KScHf2O6 (Amm2) was studied in GGA-PBE, where its calculated density equals 6.370 g/cc, its average nearest-neighbor distance equals 2.095 Å, its a equals 8.200 Å, its lattice parameter b equals 5.704 Å, its lattice parameter c equals 5.986 Å and its average Sc-site bond length (11 nearest neighbors) equals 2.716 Å. GeIn2S2Te2 (R3m) was studied in rev-vdW-DF2, where its calculated density equals 5.743 g/cc, its average nearest-neighbor distance equals 2.703 Å, its a equals 3.753 Å, its lattice parameter c equals 44.21 Å and its avg. 1NN shell distance (In site) equals 2.891 Å. Within rev-vdW-DF2, PbGe3S2Se2 (Imm2) is found to have a calculated density of 5.710 g/cc, an average nearest-neighbor distance of 2.623 Å, an a of 5.677 Å, a lattice parameter b of 5.718 Å, a lattice parameter c of 11.59 Å and an average Pb-site bond length (6 nearest neighbors) of 2.943 Å. rutile VO2 (P42/mnm) was studied in DFT-LDA, where its calculated density equals 4.933 g/cc, its average nearest-neighbor distance equals 1.882 Å, its a equals 4.531 Å, its lattice parameter c equals 2.720 Å and its average V-site bond length (6 nearest neighbors) equals 1.889 Å. Experimentally, it has a density of 4.65 g/cm³ (C4 (rutile type)) and a = 4.551, c = 2.851 Å (rutile type). BiAs3Se2Te4 (Imm2) was studied in r²SCAN, where its calculated density equals 6.697 g/cc, its average nearest-neighbor distance equals 2.873 Å, its a equals 4.184 Å, its lattice parameter b equals 6.057 Å, its lattice parameter c equals 21.56 Å and its average As-site bond length (6 nearest neighbors) equals 2.984 Å. rock-salt KCl (Fm-3m) was studied in GGA-PBE, where its calculated density equals 1.904 g/cc, its average nearest-neighbor distance equals 3.192 Å, its a equals 6.383 Å and its average K-site bond length (6 nearest neighbors) equals 3.192 Å. As measured, it has a density of 1.98 g/cm³ (cubic, 298 K) and a = 6.28 Å (298 K, x-ray diffraction). Within GGA-PBEsol, α-CsCl (-0.75% biaxial strain in the (001) plane) is found to have a calculated density of 4.190 g/cc, an average nearest-neighbor distance of 3.513 Å, a shortest Cl nearest-neighbour distance of 3.513 Å, a longest center-to-vertex distance in the Cl coordination polyhedron of 3.513 Å and a relative change in the (001) interplanar spacing of 0.379 %. As measured, unstrained CsCl (Pm-3m) has a density of 3.97 g/cm³ (288 to 298 K). Within GGA-PBEsol, KScPb2O6 (Amm2) is found to have a calculated density of 6.440 g/cc, an average nearest-neighbor distance of 2.172 Å, an a of 8.458 Å, a lattice parameter b of 5.893 Å, a lattice parameter c of 6.149 Å and an average Pb-site bond length (6 nearest neighbors) of 2.172 Å. Within GGA-PBEsol, ordered Cd0.25Zn0.75S (Amm2) is found to have a calculated density of 4.185 g/cc, an average nearest-neighbor distance of 2.336 Å, an a of 3.878 Å, a lattice parameter b of 9.303 Å, a lattice parameter c of 9.609 Å and an average S-site bond length (4 nearest neighbors) of 2.381 Å. Within rev-vdW-DF2, FeSe (Fm-3m) (remark: not the ground state) is found to have a calculated density of 6.791 g/cc, an average nearest-neighbor distance of 2.545 Å, an a of 5.090 Å and a shortest interatomic distance involving Fe of 2.545 Å. Experiment gives FeSe (P4/nmm) a density of 6.7 g/cm³ (300 K). Zn3BiPAs2 (P-6m2) was studied in r²SCAN, where its calculated density equals 5.228 g/cc, its average nearest-neighbor distance equals 2.469 Å, its a equals 4.514 Å, its lattice parameter c equals 10.55 Å and its avg. 1NN shell distance (Zn site) equals 2.559 Å. tetradymite-type Sb2SeTe2 was studied in PBE+D3(BJ), where its calculated density equals 6.464 g/cc, its average nearest-neighbor distance equals 2.987 Å, its a equals 4.188 Å, its lattice parameter c equals 29.32 Å and its average Sb-site bond length (6 nearest neighbors) equals 2.990 Å. Measurements on Sb2SeTe2 (R-3m) find a = 4.188, c = 29.937 Å (302 K, diffraction). Within DFT-LDA, ordered Sn0.5Ge0.5 (P6_3/mmc) is found to have a calculated density of 6.968 g/cc, an average nearest-neighbor distance of 2.846 Å, an a of 3.846 Å, a lattice parameter c of 7.119 Å and a shortest interatomic distance involving Sn of 2.846 Å. Within DFT-LDA, SmTe (P6_3/mmc) (started as wurtzite) is found to have a calculated density of 5.931 g/cc, an average nearest-neighbor distance of 3.097 Å, an a of 5.365 Å, a lattice parameter c of 6.244 Å and a shortest interatomic distance involving Sm of 3.097 Å. Measurements on SmTe (NaCl type, Fm-3m) find a density of 6.4391 g/cm³ (powder, 300 K, X-ray diffraction). Ga2AsBr (R3m) was studied in rev-vdW-DF2, where its calculated density equals 4.321 g/cc, its average nearest-neighbor distance equals 2.563 Å, its a equals 4.045 Å, its lattice parameter c equals 23.95 Å and its average As-site bond length (3 nearest neighbors) equals 2.435 Å. Within GGA-PBEsol, Ga3SbN4 (P3m1) is found to have a calculated density of 6.297 g/cc, an average nearest-neighbor distance of 1.975 Å, an a of 3.213 Å, a lattice parameter c of 11.42 Å and an average Sb-site bond length (4 nearest neighbors) of 2.297 Å.